Computed values

At the SevenNet-0 (machine-learned potential) level, tetragonal zirconium diselenide (space group P4_2/nmc, #137) (remark: doubtful: it includes the strain energy of another functional's geometry) shows a formation energy of -1.17 eV/atom.

According to PBE, orthorhombic N4 Nb1 Ta3 (space group Pmm2, #25) has a lattice constant a of 2.952 Å, a lattice constant b of 5.787 Å, a lattice constant c of 5.113 Å, a density of 13.15 g/cm³ and a mean distance to the nearest neighbour of 2.232 Å.

At the PBEsol level, orthorhombic Cu2 S4 Sn1 Tl2 (space group Ibam, #72) shows a lattice constant a of 5.212 Å, a lattice constant b of 11.32 Å, a lattice constant c of 13.36 Å, a density of 6.596 g/cm³ and a mean distance to the nearest neighbour of 2.499 Å. Experimentally, it has a = 5.379, b = 11.268, c = 13.413 Å (175 K, diffraction, on the paper's own axes).

At the HSE06@PBE level, rhombohedral Ag2 Nb1 O6 Ta1 (space group R3, #146) shows a theoretical smallest direct gap of 3.729 eV.

According to LDA, hexagonal Mo1 S4 W1 (space group P-6m2, #187) ((0001) plane strained biaxially by -2%) has an energy relative to the unstrained cell of 14.13 meV/atom and a mean in-plane stress, positive in tension of -6.613 GPa.

At the WC level, GeSi2C2Sn (space group P3m1) (+3.6% biaxial strain in the (0001) plane) shows a density of states within about 0.2 eV of the Fermi level of 0.109 states/eV per atom.

According to PBEsol, trigonal Cd5 Mg3 (space group P3m1, #156) (uniaxial strain ∥ [1-100]: -1.5%) has a mean transverse strain of 0.664 %.

At the PBEsol+U level, trigonal Bi1 Cl1 Mn2 (space group P3m1, #156) (P = 1.5 GPa) shows a largest spin moment on one atom of 4.362 μB.

According to LDA, Nb2TiVO8 (space group Cm) (-0.75% uniaxial strain along [001]) has a theoretical band gap of 0.00 eV.

At the r2SCAN level, trigonal Al1 In1 Sb2 (space group P3m1, #156) ((0001) plane strained biaxially by +1%) shows a volume of 32.8 Å³/atom.

According to PBEsol+SOC, cubic In2 Li1 Ru1 (space group Fm-3m, #225) has a density of states within about 0.2 eV of the Fermi level of 0.491 states/eV per atom and a mean Fermi velocity of 6.349 10⁵ m/s.

At the PBE+D3(BJ) level, Al4S3Se3 (space group P2/m) (-0.75% uniaxial strain along [100]) shows an energy relative to the unstrained cell of 0.484 meV/atom and a uniaxial stress, positive in tension of -1.007 GPa.

According to PET-OMat-S+D3(BJ) (machine-learned potential), KNaNiF4 (space group Fmm2) (-2% biaxial strain in the (110) plane) has a volume of 13.8 Å³/atom.

According to PBEsol, In2ClBr (space group R-3m) (remark: doubtful) has a mean electronic relative permittivity of 6.936 and a long-wavelength refractive index (mean over directions) of 2.634.

At the r2SCANh level, monoclinic In6 Se7 (space group P2_1/m, #11) (remark: doubtful) shows a theoretical band gap of 0.67 eV. In experiments on it, the band gap is 0.52 eV (thermal activation of intrinsic conductivity).

According to SCAN, tetragonal Ca3 O7 Zr2 (space group I4/mmm, #139) (remark: doubtful: it includes the strain energy of another functional's geometry) has a formation energy of -3.44 eV/atom.

According to PET-MAD-S 1.6 (machine-learned potential), rock-salt indium arsenide (space group Fm-3m, #225) (uniaxial strain ∥ [110]: -0.8%) has an energy relative to the unstrained cell of 0.264 meV/atom and a uniaxial stress, positive in tension of -0.485 GPa.

According to AM05, cubic Hg1 La1 (space group Pm-3m, #221) (cell parameters taken from LaZn) has a density of states within about 0.2 eV of the Fermi level of 1.154 states/eV per atom and a mean Fermi velocity of 4.439 10⁵ m/s.

According to GFN1-xTB (tight binding), AlGaP2 (space group P-4m2) has a volume of 22.0 Å³/atom.

At the PET-OMat-S (machine-learned potential) level, orthorhombic Mg2 S1 Te3 Zn2 (space group Pmm2, #25) shows a lowest optical phonon at the zone centre (negative if imaginary) of 43.29 cm⁻¹.

According to PBEsol, rhombohedral Al1 In2 N5 Sc2 (space group R3m, #160) (uniaxial strain ∥ [0001]: -2.25%) has a lattice constant a of 3.178 Å, a lattice constant c of 37.80 Å, a density of 6.275 g/cm³, a mean distance to the nearest neighbour of 2.205 Å, a shortest distance from In to its first shell of neighbours of 2.270 Å and a longest distance from In to its first shell of neighbours of 2.308 Å.

At the LDA level, monoclinic Al1 In5 N4 P2 (space group Cm, #8) shows a theoretical band gap of 0.00 eV.

According to GFN1-xTB (tight binding), wurtzite germanium carbide (space group P6_3mc, #186) (wurtzite starting geometry) has a shear modulus (Hill average) of 109.2 GPa, a Young's modulus (Hill average) of 266.7 GPa, an energy relative to the P3m1 structure of 6.37 meV/atom, a Poisson's ratio (Hill average) of 0.222 and a Vickers hardness (empirical estimate) of 16.48 GPa.

According to r2SCAN, TlSe-type thallium indium ditelluride has a volume of 34.1 Å³/atom. When TlInTe2 (I4/mcm) is measured, the volume is 32.28 Å³/atom (diffraction).

According to MACE-MPA-0 (machine-learned potential), hcp Nb (space group P63/mmc) has a lowest optical phonon at the zone centre (negative if imaginary) of -62.47 cm⁻¹.

At the r2SCAN level, hexagonal Li1 Pt2 Sn1 (space group P6_3/mmc, #194) ((0001) plane strained biaxially by +0.75%) shows a strain normal to the (0001) plane of -0.847 %.

According to PBEsol, orthorhombic Co1 Fe2 Pt1 (space group Cmmm, #65) (cell parameters taken from Fe2CoNi) (remark: doubtful) has a density of states within about 0.2 eV of the Fermi level of 1.059 states/eV per atom and a spin polarisation near the Fermi level of -6.90 %.

According to PBEsol, tetragonal Co1 Fe1 Sc1 Ta1 (space group P4mm, #99) has a net magnetic moment of 0.25 μB/atom.

At the PBE+D3(BJ) level, trigonal Al3 B5 P8 (space group P3m1, #156) shows a volume of 14.1 Å³/atom.

According to PBE+D4, trigonal In2 S1 Se1 (space group P-3m1, #164) ((0001) plane strained biaxially by -4.5%) has an energy relative to the unstrained cell of 32.05 meV/atom and a mean in-plane stress, positive in tension of -4.435 GPa.

At the PET-OMAD-S (machine-learned potential) level, cubic tungsten (space group Fm-3m, #225) shows a volume of 16.0 Å³/atom. In the lab, W (Im-3m) shows a volume of 15.85 Å³/atom (diffraction).

At the MACE-MPA-0 (machine-learned potential) level, monoclinic In1 N2 Sc1 (space group C2/m, #12) ((001) plane strained biaxially by +4.5%) shows a volume of 12.9 Å³/atom.